Ca5Y3S8 in R-3m, no. 166, Pb incorporated on the Ca sublattice (PbCa) (site 1 of 3), 1 in every 10 substituted | SOGGA11 | average DOS within approximately ±0.4 eV of the Fermi level 0.276 states/eV per atom
Pt7In in Fm-3m, no. 225, Ge incorporated on the In sublattice (GeIn), 1 in every 4 substituted | DFT (r2SCAN) | average DOS within approximately ±0.4 eV of the Fermi level 0.976 states/eV per atom
Hf4Mn3Ir in Pmmm, no. 47 | DFT-LDA | average DOS within approximately ±0.4 eV of the Fermi level 1.022 states/eV per atom | spin polarization near the Fermi level -18.31 % | largest single-site spin moment (m_max) 0.322 Bohr magnetons
Cu4GaFe3S8 in C2 | DFT (PBEsol) (remark: not the ground state; doubtful: it relaxed to a cell whose proportions differ from the given one's by over 8%) | average DOS within approximately ±0.4 eV of the Fermi level 0.710 states/eV per atom | spin polarization near the Fermi level -22.52 % | largest single-site spin moment (m_max) 2.863 Bohr magnetons
Mo3Pd13 in Amm2 | hybrid DFT (HSE06) | average DOS within approximately ±0.4 eV of the Fermi level 0.565 states/eV per atom
MnAl in Pm-3m, no. 221 | DFT (r2SCAN) | average DOS within approximately ±0.4 eV of the Fermi level 0.508 states/eV per atom | spin polarization near the Fermi level -39.07 % | largest single-site spin moment (m_max) 3.377 Bohr magnetons [experiment: MnAl (τ, P4/mmm): ordered moment = 1.94 μB (for Mn)]
fcc Al, substitutional Ta (TaAl), with 6.25% tantalum | DFT-LDA | average DOS within approximately ±0.4 eV of the Fermi level 0.448 states/eV per atom
TiMo2Al8 in Cm, no. 8, neutral Mo monovacancy (VMo) (next to 11 Al and 1 Ti), 33-atom simulation cell | DFT (r2SCAN) | average DOS within approximately ±0.4 eV of the Fermi level 0.392 states/eV per atom
Zr3TiN4 in P-1, neutral Zr-on-Ti antisite, 32-atom cell | DFT (r2SCAN) | average DOS within approximately ±0.4 eV of the Fermi level 0.360 states/eV per atom
W2MoGe2Si4 in I4mm, no. 107, neutral Mo monovacancy (VMo), 36-atom simulation cell | hybrid DFT (HSE06) | average DOS within approximately ±0.4 eV of the Fermi level 0.123 states/eV per atom
Cu2In in Fd-3m, no. 227, Ga incorporated on the In sublattice (GaIn), 1 in every 8 substituted | hybrid DFT (HSE06) (remark: doubtful) | average DOS within approximately ±0.4 eV of the Fermi level 0.234 states/eV per atom
Mn4FeAl5 in P4/mmm | DFT (PBEsol) | average DOS within approximately ±0.4 eV of the Fermi level 0.768 states/eV per atom | spin polarization near the Fermi level -17.97 % | largest single-site spin moment (m_max) 2.287 Bohr magnetons
SrPd2In in P6_3/mmc, no. 194, neutral Sr monovacancy (VSr), 32-atom simulation cell | hybrid DFT (HSE06) | average DOS within approximately ±0.4 eV of the Fermi level 0.370 states/eV per atom
Mg2La2BiSbO in Cmcm | hybrid DFT (HSE06) | average DOS within approximately ±0.4 eV of the Fermi level 0.370 states/eV per atom | excess enthalpy over a mechanical mixture of I4/mmm Mg2La2Sb2O and I4/mmm Mg2La2Bi2O 2.132 meV per atom
PdAu4InSn2 in Pm, no. 6, As incorporated on the Sn sublattice (AsSn) (next to 6 Au, 2 In and 2 Pd), 1 in every 8 substituted | DFT (PBEsol) | average DOS within approximately ±0.4 eV of the Fermi level 0.341 states/eV per atom
MgLa2InN in P4/mmm, no. 123, Fe incorporated on the Mg sublattice (FeMg), 1 in every 6 substituted | DFT (r2SCAN) | average DOS within approximately ±0.4 eV of the Fermi level 0.424 states/eV per atom | spin polarization near the Fermi level -2.87 % | net spin magnetisation per cell 2.736 Bohr magnetons | largest single-site spin moment (m_max) 2.692 Bohr magnetons
Nb4FeP in P4/mcc, no. 124, Zr incorporated on the Nb sublattice (ZrNb), 1 in every 16 substituted | DFT (r2SCAN) | average DOS within approximately ±0.4 eV of the Fermi level 0.888 states/eV per atom
Pd3In in Pm-3m, no. 221, Ag incorporated on the In sublattice (AgIn), 1 in every 8 substituted | DFT (r2SCAN) | average DOS within approximately ±0.4 eV of the Fermi level 0.755 states/eV per atom
Si5C7 in Pmm2, no. 25 | hybrid DFT (HSE06) | average DOS within approximately ±0.4 eV of the Fermi level 0.097 states/eV per atom
Ag3CuAl3 in I4mm, no. 107, Pb incorporated on the Ag sublattice (PbAg) (next to 4 Ag, 5 Al and 4 Cu), 1 in every 15 substituted | hybrid DFT (HSE06) | average DOS within approximately ±0.4 eV of the Fermi level 0.285 states/eV per atom
1T-HfTe2 | DFT-LDA | average DOS within approximately ±0.4 eV of the Fermi level 0.258 states/eV per atom
Ti4C2GeSn in P-6m2, no. 187, Zn incorporated on the Sn sublattice (ZnSn), 1 in every 4 substituted | hybrid DFT (HSE06) | average DOS within approximately ±0.4 eV of the Fermi level 0.303 states/eV per atom
Nb2Ru2Au in P4/mbm, no. 127, Pt incorporated on the Au sublattice (PtAu), 1 in every 6 substituted | mBEEF | average DOS within approximately ±0.4 eV of the Fermi level 0.575 states/eV per atom
CaMgAu2 in P4/mmm, no. 123 | SG4 | average DOS within approximately ±0.4 eV of the Fermi level 0.400 states/eV per atom
Cu5AlP in P4/mmm, no. 123, As incorporated on the P sublattice (AsP), 1 in every 4 substituted | r2SCAN-L | average DOS within approximately ±0.4 eV of the Fermi level 0.309 states/eV per atom
LaAu4Ga3 in P4/mmm, no. 123, neutral native Au interstitial (Au_i), 32-atom simulation cell | DFT (r2SCAN) | average DOS within approximately ±0.4 eV of the Fermi level 0.380 states/eV per atom
ZrTaNb4N6 in P3m1, Sb substituting for Nb (site 4 of 4), 1 in 16 | DFT (r2SCAN) | average DOS within approximately ±0.4 eV of the Fermi level 0.272 states/eV per atom
Mg2Ni3In3 in P6_3/mcm, no. 193, Ge incorporated on the In sublattice (GeIn), 1 in every 12 substituted | DFT (r2SCAN) | average DOS within approximately ±0.4 eV of the Fermi level 0.362 states/eV per atom
Rh3Pd in I4/mmm, no. 139, neutral Pd monovacancy (VPd), 32-atom simulation cell | DFT (r2SCAN) | average DOS within approximately ±0.4 eV of the Fermi level 1.454 states/eV per atom
Co in Fm-3m, no. 225 | AM05+SOC | average DOS within approximately ±0.4 eV of the Fermi level 1.146 states/eV per atom | largest single-site spin moment (m_max) 1.608 Bohr magnetons | maximum absolute site-resolved orbital moment m_orb 0.068 Bohr magnetons [experiment: Co (cubic close-packed (fcc), nanocrystalline, Fm-3m): ordered moment = 1.8 μB (film, 21.6 nm, for Co, 300 K, SQUID magnetometry)]
PdAl6Ge2 in P31m, neutral Pd-on-Al antisite (11-fold site), 27-atom cell | HSE03 | average DOS within approximately ±0.4 eV of the Fermi level 0.236 states/eV per atom
Sc5Ga2Sn in Fmmm, Zn substituting for Sn, 1 in 4 | hybrid DFT (HSE06) | average DOS within approximately ±0.4 eV of the Fermi level 0.673 states/eV per atom